First-principles data

When Sc2MgO (R-3m) is calculated with r2SCAN+rVV10, the incompressibility is 83 GPa.
We ran an independent-particle absorption spectrum (r2SCAN+rVV10, shifted to HSE06's gap) on 8H-SiC (P63mc) and found that its computed offset of the absorption edge above Eg is 1.71 eV, its Δn(589 nm) is 0.034 and its refractive index at 589 nm is 2.57. When SiC (4H, P63mc) is measured, the refractive index is 2.712. When SiC (8-layer polytype, P63mc) is measured, the size of the birefringence is 0.0377 (doped, at 584 nm, interference fringes in a prism).
When the (11-20) surface of Sc3IrZn2 (P-3m1) is calculated with r²SCAN, the work function φ is 3.9 eV.
When LaAuTl2 (I4/mmm) is calculated with GGA-PBEsol, the ωln including spin–orbit interaction is 4.8 meV, the London penetration depth λL in the clean limit, including SOC is 75 nm, the coherence length ξ of the defect-free superconductor with spin-orbit interaction is 53 nm, the relative spread of the superconducting gap Δk across the Fermi surface with spin–orbit coupling (SOC) is 15 % and the λ⟨ω²⟩ with SOC is 55 meV².
When InAlN2 (Pna21) is calculated with G0W0 with spin-orbit coupling, the computed E_gap is 3.1 eV. Experiment gives Al0.5In0.5N (alloy, wurtzite, P63mc) an optical gap of 2.56 eV (film, sputtered on sapphire, degenerate n-type 10^20-10^21 cm-3, Burstein-Moss shifted).
We ran r²SCAN on Nb4V2Si5 (Ibam) and found that its crystallographic density Dx is 6.35 g/cc, its formation energy ΔEcp relative to the most competing phases is -15 meV per atom, its cohesive energy per atom is 5.97 eV per atom and its Fermi-level density of states is 0.56 per eV per atom.
We ran Meep, on r2SCAN with the gap of HSE06 on K4HgAs2 (R-3m) and found that its wire-grid PER at 193 nm is 11.5 dB and its optical transmission through the wire-grid polarizer (WGP) at 193 nm is 23 %.
When LiGe3SbTe5 (R3m) is calculated with r2SCAN+rVV10, the formation energy from the elements is -0.2 eV per atom.